| Crystal | Space group | Case | Functional | Remark | Result | observed |
|---|---|---|---|---|---|---|
| orthorhombic RbKAl2O4 | Pbca | - | r2SCAN | - | magnetic moment 0.00 μB per atom | - |
| AlSnPO6 | P312 | - | r2SCAN | without LO-TO splitting | maximum zone-center phonon frequency (no LO-TO splitting) 811 cm-1 | - |
| AlAs3Te6 | Pm | - | HSEsol | - | heat of formation -0.13 eV atom⁻¹ | - |
| MgW6O12 | R-3 | temperature: 300, grain: 50 | Boltzmann equation in r2SCAN | - | direction-averaged lattice contribution to the thermal conductivity at room temperature from Boltzmann transport theory at the r2SCAN level 13.62 W/(m K); smallest principal value of the lattice thermal conductivity tensor at room temperature from the Boltzmann transport equation with r²SCAN 12.56 W/(m K); κL anisotropy (max/min) at room temperature from the r²SCAN phonon BTE 1.13; average relative linewidth ⟨Γ/ω⟩ at room temperature from the r2SCAN phonon Boltzmann equation 1.18 %; coherence fraction κC/(κP + κC) at room temperature from r2SCAN BTE calculations 1.97 %; average lattice thermal conductivity at room temperature for a grain size of 50 nm (r2SCAN) 4.2 W/(m K) | - |
| (211)-oriented tetragonal Na4AgAu surface | I422 | - | r2SCAN | - | surface energy 0.40 J m⁻² | - |
| (10-13)-oriented hexagonal Mn3Pt surface | P63/mmc | - | r2SCAN | - | surface energy 1.74 J m⁻² | - |
| tetragonal ordered CuIn1.5Al0.5 | P4/mmm | - | r2SCAN | - | root-mean-square band velocity at EF 12.23 10⁵ m/s; plasma energy along the a direction 8.10 eV; plasma frequency along the b axis 8.10 eV; unscreened plasma frequency along c 7.54 eV | - |
| tetragonal Ca4SbBr5 | I41/amd | - | r2SCAN | - | ε∞ 3.98 | - |
| (110)-oriented tetragonal CrNi surface | P4/mmm | - | r2SCAN | - | surface energy 2.41 J m⁻² | - |
| chalcopyrite CuBS2 | - | carriers: holes | a thermal average over PBEsol's bands (fitted to HSE06's, with spin-orbit coupling) | - | hole transport effective mass m*σ from HSE06 bands 0.853 m_e | - |
| rock-salt PbTe | Fm-3m | - | HSE06+D3 | - | cell volume per atom 32.6 Å3/atom | volume 33.36 Å³/atom (120 K, diffraction) |
| tetragonal Pb4MgSe5 | I4/m | - | r2SCAN+rVV10 | - | calculated density 7.56 g/cm^3; decomposition energy (negative if stable) 33 meV per atom; atomisation energy per atom 3.57 eV atom⁻¹ | - |
| rhombohedral Tm6SeO12 | R-3 | - | Boltzmann equation in r2SCAN | - | coherence fraction κC/(κP + κC) at room temperature from r2SCAN BTE calculations 6.00 %; κL anisotropy (max/min) at room temperature from the r²SCAN phonon BTE 1.14; smallest principal value of the lattice thermal conductivity tensor at room temperature from the Boltzmann transport equation with r²SCAN 5.45 W/(m K); average relative linewidth ⟨Γ/ω⟩ at room temperature from the r2SCAN phonon Boltzmann equation 1.70 %; orientationally averaged κ_lat at room temperature from r2SCAN 5.71 W/(m K) | - |
| monoclinic Sc6O5N | C2/m | - | r2SCAN | - | heat of formation -3.01 eV atom⁻¹ | - |
| wurtzite gallium nitride | P63mc | - | r2SCAN | - | cell volume per atom 11.4 Å3/atom | volume 11.52 Å³/atom (diffraction) |
| triclinic Rb2Ba4Sn7Sb2O24 | P-1 | - | r2SCAN | - | cell volume per atom 16.5 Å3/atom | - |
| rhombohedral ZnBe4Se5 | R3m | - | r2SCAN+rVV10 | - | calculated density 4.55 g/cm^3; decomposition energy (negative if stable) 27 meV per atom; atomisation energy per atom 3.97 eV atom⁻¹ | - |
| tetragonal Cu2FeInSe4 | P-4m2 | - | r2SCAN | - | calculated density 5.59 g/cm^3; decomposition energy (negative if stable) 23 meV per atom; atomisation energy per atom 3.57 eV atom⁻¹ | - |
| tetragonal Li5Ag4Sb3 | I-4m2 | - | Meep, on r2SCAN | - | polarization extinction ratio (PER) of the wire grid at 365 nm 44.6 dB; pass-axis transmittance of the wire grid at 365 nm 62 % | - |
| (10-1)-oriented triclinic CeBi6O12 surface | P1 | - | r2SCAN | - | surface energy 0.49 J m⁻² | - |
| BSb | F-43m | - | HSE06 | - | calculated smallest valence-to-conduction band separation at the same k-point 3.58 eV; calculated band gap including spin-orbit coupling 1.11 eV; calculated density 6.17 g/cm^3; decomposition energy (negative if stable) 300 meV per atom | - |
| orthorhombic Li6CaBiSb2 | Immm | NM calculation | r2SCAN | - | incompressibility 30 GPa | - |
| Cr2PN3 | Cmc21 | - | r2SCAN | - | calculated density 4.70 g/cm^3; decomposition energy (negative if stable) 197 meV per atom; atomisation energy per atom 4.62 eV atom⁻¹ | - |
| orthorhombic Hf3S4 | Amm2 | - | r2SCAN | - | cell volume per atom 19.2 Å3/atom | - |
| orthorhombic NaGaTe2 | Pmc21 | - | r2SCAN | - | magnetic moment 0.00 μB per atom | - |
| NaCaTmS3 | Imm2 | temperature: 300 | Boltzmann equation in PET-OMat, on a structure that the potential relaxed and DFT didn't | - | direction-averaged lattice thermal conductivity at room temperature from the phonon BTE with a machine-learning interatomic potential 4.26 W/(m K); κL along the highest-κL direction (BTE, MLIP, 300 K) 5.87 W/(m K); LTC in the most thermally resistive direction at room temperature from the phonon Boltzmann equation with MLIP force constants 2.53 W/(m K); κL anisotropy (max/min) at room temperature from the phonon BTE with an ML potential 2.32; isotopically pure mean κL at room temperature (MLIP, BTE) 4.28 W/(m K); mean relative phonon linewidth at room temperature (BTE, machine-learning potential) 2.34 % | - |
| rhombohedral AcBr2F | R3m | - | r2SCAN+rVV10 | - | lattice thermal conductivity along the most conductive direction at room temperature (dispersion-corrected r2SCAN) 4.7 W/(m K) | - |
| (01-12)-oriented rhombohedral SiPF7 surface | R3m | - | r2SCAN+rVV10 | - | surface energy 0.09 J m⁻² | - |
| hexagonal MgHf3N4 | P63/mmc | start: r²SCAN | G₀W₀@r2SCAN | - | hot-electron lifetime at 2 eV (G0W0) 6.5 fs; electron IMFP at 2 eV (G0W0) 2.9 nm; G0W0 hole lifetime at 2 eV 5.3 fs; hole IMFP at 2 eV (G0W0) 1.8 nm; electron IMFP at 5 eV (G0W0) 1.0 nm | - |
| triclinic Y2Hg9Ge4F24 | P-1 | - | r2SCAN+D4, for the best-conducting or the mean polarisation | - | first plasmon energy Ep (best-conducting or mean polarisation) 4.30 eV | - |
| rhombohedral LuGaO3 | R-3 | - | r2SCAN | - | cell volume per atom 11.5 Å3/atom | - |
| monoclinic La4O4(O2)3 | C2/m | NM calculation | r2SCAN+rVV10 | - | heat of formation -2.67 eV atom⁻¹ | - |